Simulation summary

MoSnS2Se2, two-dimensional (2D) nanosheet; HSE03; theoretical bandgap 0.00 eV
ordered Sn0.75Si0.25O2 [Cmmm, #65], +3% (100) biaxial strain, out-of-plane dimension fixed; PBE+D3(BJ); energy difference ΔE with respect to the unstrained lattice 29.62 meV/atom; average in-plane normal stress (+ tensile, − compressive) 12.84 GPa
NbMo5IrPt [Pmm2, #25]; revPBE (remark: doubtful: it includes the strain energy of another functional's geometry); formation energy -0.15 eV/atom
AlCu [R-3m, #166]; r²SCAN; DOS within ~0.2 eV of E_F 0.294 states/eV per atom; average Fermi velocity 9.587 10⁵ m/s; ΔE (vs. C2/m phase) 119.6 meV/atom
PbHgTe2 [P3m1, #156]; rev-vdW-DF2; V/N 38.5 Å3/atom
NbMoN2 [R-3m]; r2SCAN+rVV10; DOS within ~0.2 eV of E_F 0.627 states/eV per atom; average Fermi velocity 5.701 10⁵ m/s
ordered In0.2Ga0.8P0.6As0.4 [R3m, #160], uniaxial strain ε = +3% along [0001]; GGA-PBE; V/N 23.5 Å3/atom
TlF [Pm-3m, #221]; GGA-PBEsol; V/N 18.3 Å3/atom; vs observed: TlF (Pma2): volume 21.63 Å³/atom (diffraction)
ordered MoSe0.25Te1.75 [Pm, #6], -2.4% (001) biaxial strain, out-of-plane dimension fixed; rev-vdW-DF2; theoretical E_g (direct) 0.682 eV
Y2CuO4 [I4/mmm]; MACE-MPA-0 (machine-learned potential); V/N 12.7 Å3/atom
CaF2-type NiSi2, uniaxial strain ε = -1.5% along [001]; GFN1-xTB (tight binding); energy difference ΔE with respect to the unstrained lattice -0.195 meV/atom; uniaxial stress σ (positive in tension) 0.110 GPa
AlCl3 [C2/m]; revPBE+D3(BJ); V/N 21.5 Å3/atom; vs observed: volume 22.09 Å³/atom (diffraction)
BiSeBr [Pnma, #62]; r2SCAN+D3(BJ); directionally averaged hole effective mass (harmonic mean) 0.882 m_e
MnFePt3Ni3 [P4mm, #99]; SevenNet-l3i5 (machine-learned potential) (remark: without LO-TO splitting); highest Γ-point phonon frequency 321 1/cm
ordered PbZr0.5Ti0.5O3 [P4/mmm, #123]; MACE-MPA-0+D3(BJ) (machine-learned potential) (remark: without LO-TO splitting); highest Γ-point phonon frequency 738 1/cm
BaPbSn2O6 [Amm2, #38]; r²SCAN; theoretical bandgap 1.87 eV
Pb2NiWO6 [Fm-3m, #225]; r²SCAN; magnetic moment 0.20 μ_B/atom
WReSe4 [P-6m2]; PBE+D3(BJ); density 9.661 g/cm^3; mean nearest-neighbour distance 2.530 angstrom; lattice parameter a 3.279 angstrom; unit cell dimension c 12.66 angstrom; ⟨d_NN⟩ (W site, 6-fold coordination) 2.538 angstrom
corundum-type Ti2O3 [R-3c], +1% uniaxial strain along [0001]; GGA-PBEsol; lattice parameter a 5.028 angstrom; unit cell dimension c 14.03 angstrom; density 4.663 g/cm^3; mean nearest-neighbour distance 2.002 angstrom; smallest first-neighbour distance of oxygen 2.002 angstrom; distance from O to its farthest first-shell neighbor 2.059 angstrom; vs observed: unstrained Ti2O3 (R-3c): a = 5.148, c = 13.636 Å (298 K); unstrained Ti2O3 (hexagonal, R-3c): density 4.6 g/cm³ (theoretical density)
RuIrNiSi6 [P3m1, #156]; vdW-DF-C09; DOS within ~0.2 eV of E_F 0.376 states/eV per atom
LiF [Fm-3m], +1% uniaxial strain along [001], other dimensions held; r²SCAN; theoretical E_g (direct) 9.947 eV; vs observed: unstrained LiF (Fm-3m): band gap 13.6 eV (direct)
spinel CuRh2S4 [Fd-3m, #227]; GGA-PBE; formation energy -0.44 eV/atom
ordered Ta0.5Nb0.5Co3 [P4/mmm, #123], uniaxial strain ε = +2.4% along [001]; GGA-PBE; lattice parameter a 3.605 angstrom; unit cell dimension c 7.437 angstrom; density 10.78 g/cm^3; mean nearest-neighbour distance 2.549 angstrom; smallest first-neighbour distance of niobium 2.549 angstrom; distance from Nb to its farthest first-shell neighbor 2.588 angstrom
TaVN2 [Amm2, #38]; GGA-PBEsol; formation energy -1.32 eV/atom
SrPd2Ge2 [I4/mmm, #139]; GGA-PBEsol; formation energy -0.74 eV/atom
B2 MnNi [Pm-3m, #221], (110) biaxial strain, ε = +2.4%; GGA-PBE (remark: not the ground state); V/N 12.5 Å3/atom; vs observed: unstrained MnNi (Pm-3m): volume 13.23 Å³/atom (diffraction)
LaBiFe2O6 [R3, #146], (11-20) biaxial strain, ε = -1.5%; PET-OMat-S+D3(BJ) (machine-learned potential); energy difference ΔE with respect to the unstrained lattice 4.069 meV/atom; average in-plane normal stress (+ tensile, − compressive) -3.596 GPa
Zn2VAsO7 [C2/m], C2/m order with 100% unlike pairs; PET-OMat-S (machine-learned potential); B_0 110 GPa
SnZrS2Se2, two-dimensional (2D) nanosheet; HSE (remark: doubtful: the gap is so narrow that the bands may be crossed or inverted); theoretical E_g (direct) 0.872 eV
LiAuS [Fddd, #70], (100) biaxial strain, ε = +3%; GGA-PBE; energy difference ΔE with respect to the unstrained lattice 5.459 meV/atom; average in-plane normal stress (+ tensile, − compressive) 1.565 GPa
BaAl2HfO6 [R32, #155]; GGA-PBEsol; electron band mass 0.52 m_e
NdCd [Pm-3m]; GGA-PBEsol; lattice parameter a 3.805 angstrom; density 7.735 g/cm^3; mean nearest-neighbour distance 3.295 angstrom; smallest first-neighbour distance of cadmium 3.295 angstrom; distance from Cd to its farthest first-shell neighbor 3.295 angstrom; vs observed: a = 3.819 Å (CsCl type, 298 K)